[rVV10] ZnO: elastic constant C33 = 205 GPa, elastic constant C44 = 35.4 GPa, elastic constant C66 = 39.1 GPa [lab value: C33 = 210.9 GPa (zincite, single crystal, 298 K), C44 = 42 GPa (wurtzite), C66 = 44.3 GPa (hexagonal, class 6mm)]
[HSE06+D3] Ru: elastic constant C33 = 823 GPa, elastic constant C44 = 242 GPa, elastic constant C66 = 251 GPa [lab value: C33 = 624 GPa (hcp, 300 K), C44 = 181 GPa (hexagonal, single crystal, 298 K), C66 = 187.4 GPa (hexagonal, single crystal, 298 K)]
[PBEsol] Ca3Al2Si3O12 in Ia-3d: elastic constant C33 = 307 GPa, elastic constant C44 = 96.9 GPa, elastic constant C66 = 96.9 GPa [lab value: C44 = 105 GPa (295 K, Brillouin scattering)]
[PBE0] corundum-type Cr2O3: elastic constant C33 = 371 GPa, elastic constant C44 = 163 GPa, elastic constant C66 = 115 GPa [lab value: C33 = 362 GPa (eskolaite, 298 K), C44 = 159 GPa (eskolaite, 298 K)]
[LDA] MgO: elastic constant C33 = 326 GPa, elastic constant C44 = 153 GPa, elastic constant C66 = 153 GPa [lab value: C44 = 148 GPa (periclase, single crystal, 298 K)]
[optB86b-vdW] tetragonal rutile SnO2: elastic constant C33 = 391 GPa, elastic constant C44 = 88.3 GPa, elastic constant C66 = 189 GPa [lab value: C33 = 449.6 GPa (cassiterite (rutile structure), 298 K), C44 = 103.1 GPa (single crystal, 300 K), C66 = 207.4 GPa (single crystal)]
[revPBE+D3] jadarite NaLiHSiB3O8: elastic constant C33 = 134 GPa, elastic constant C44 = 33.1 GPa, elastic constant C66 = 28.8 GPa
[rVV10] stibnite Sb2S3: elastic constant C33 = 49.8 GPa, elastic constant C44 = 28.3 GPa, elastic constant C66 = 5.2 GPa
[AM05] RTP (RbTiO(PO4)): elastic constant C33 = 155 GPa, elastic constant C44 = 53.5 GPa, elastic constant C66 = 43.8 GPa
[B3LYP] PbFCl-type SrClF: elastic constant C33 = 61.7 GPa, elastic constant C44 = 24.4 GPa, elastic constant C66 = 25.8 GPa [lab value: C33 = 76.8 GPa (ultrasonic and Brillouin scattering), C44 = 28.7 GPa (ultrasonic and Brillouin scattering), C66 = 31.5 GPa (ultrasonic and Brillouin scattering)]
[BLYP] orthorhombic Bi2ZnB2O7 in Pba2: elastic constant C33 = 152 GPa, elastic constant C44 = 46.4 GPa, elastic constant C66 = 43.7 GPa
[PBE] cubic Hf3N4 in I-43d: elastic constant C33 = 380 GPa, elastic constant C44 = 106 GPa, elastic constant C66 = 106 GPa
[MS2] tetragonal AgGaS2: elastic constant C33 = 77.1 GPa, elastic constant C44 = 17.0 GPa, elastic constant C66 = 32.0 GPa [lab value: C33 = 75.8 GPa (tetragonal, single crystal, 298 K), C44 = 24.1 GPa (tetragonal, single crystal, 298 K), C66 = 30.8 GPa (tetragonal, single crystal, 298 K)]
[rev-vdW-DF2] orthorhombic Bi2Ga4O9 in Pbam: elastic constant C33 = 199 GPa, elastic constant C44 = 61.1 GPa, elastic constant C66 = 69.6 GPa
[LDA] cubic Ca3Cr2Si3O12 in Ia-3d: elastic constant C33 = 319 GPa, elastic constant C44 = 83.8 GPa, elastic constant C66 = 83.8 GPa [lab value: C44 = 84 GPa (uvarovite, garnet, single crystal, 298 K)]
[PBE+D3] GaN: elastic constant C33 = 370 GPa, elastic constant C44 = 89.8 GPa, elastic constant C66 = 106 GPa [lab value: C33 = 398 GPa (single crystal, 300 K), C44 = 105 GPa (single crystal, 300 K), C66 = 123 GPa]
[r2SCAN+rVV10] Ta2AlC MAX phase: elastic constant C33 = 355 GPa, elastic constant C44 = 165 GPa, elastic constant C66 = 114 GPa
[r2SCAN] B1 YSb: elastic constant C33 = 153 GPa, elastic constant C44 = 28.6 GPa, elastic constant C66 = 28.6 GPa
[HSE06+D3] orthorhombic CrAs in Pnma: elastic constant C33 = 160 GPa, elastic constant C44 = 116 GPa, elastic constant C66 = 54.1 GPa
[BEEF-vdW] brucite Mg(OH)2 in P-3m1: elastic constant C33 = 21.3 GPa, elastic constant C44 = 13.9 GPa, elastic constant C66 = 49.8 GPa [lab value: C33 = 46.3 GPa (brucite, trigonal, single crystal, 300 K, Brillouin scattering), C44 = 21.7 GPa (brucite, trigonal, single crystal, 300 K, Brillouin scattering)]
[AM05] GaAs: elastic constant C33 = 108 GPa, elastic constant C44 = 55.8 GPa, elastic constant C66 = 55.8 GPa [lab value: C44 = 59.5 GPa (298 K)]
[vdW-DF-cx] hcp Er: elastic constant C33 = 96.1 GPa, elastic constant C44 = 29.8 GPa, elastic constant C66 = 30.2 GPa [lab value: C33 = 85.54 GPa (hexagonal, single crystal, 298 K), C44 = 27.53 GPa (hcp, 300 K)]
[PBE] strontianite (SrCO3) in Pnma: elastic constant C33 = 95.5 GPa, elastic constant C44 = 32.7 GPa, elastic constant C66 = 22.9 GPa
[r2SCAN+U] orthorhombic Co2SiO4 in Pnma: elastic constant C33 = 307 GPa, elastic constant C44 = 67.4 GPa, elastic constant C66 = 53.5 GPa
[B3LYP] hexagonal close-packed Tm: elastic constant C33 = 78.1 GPa, elastic constant C44 = 26.5 GPa, elastic constant C66 = 29.7 GPa [lab value: C33 = 81.5 GPa (ultrasonic velocities at room temperature), C44 = 28.2 GPa (ultrasonic velocities at room temperature)]
[optB88-vdW] wurtzite BeO in P63mc: elastic constant C33 = 481 GPa, elastic constant C44 = 140 GPa, elastic constant C66 = 161 GPa [lab value: C33 = 494 GPa (bromellite, 298 K), C44 = 153 GPa (bromellite), C66 = 167 GPa (hexagonal)]
[r2SCAN0] dwornikite (NiSO4·H2O): elastic constant C33 = 101 GPa, elastic constant C44 = 36.6 GPa, elastic constant C66 = 29.8 GPa
[BEEF-vdW] CsH2PO4 in P21/m: elastic constant C33 = 31.7 GPa, elastic constant C44 = 10.0 GPa, elastic constant C66 = 6.2 GPa
[BLYP] LiCaAlF6 in P-31c: elastic constant C33 = 101 GPa, elastic constant C44 = 45.0 GPa, elastic constant C66 = 35.1 GPa
[r2SCAN+rVV10] B20 CoSi in P213: elastic constant C33 = 428 GPa, elastic constant C44 = 137 GPa, elastic constant C66 = 137 GPa [lab value: C44 = 115.9 GPa (single crystal, 300 K)]
[vdW-DF2] rhombohedral PrAlO3: elastic constant C33 = 372 GPa, elastic constant C44 = 105 GPa, elastic constant C66 = 110 GPa
[PBE] chalcopyrite CuGaTe2 in I-42d: elastic constant C33 = 68.8 GPa, elastic constant C44 = 32.8 GPa, elastic constant C66 = 33.4 GPa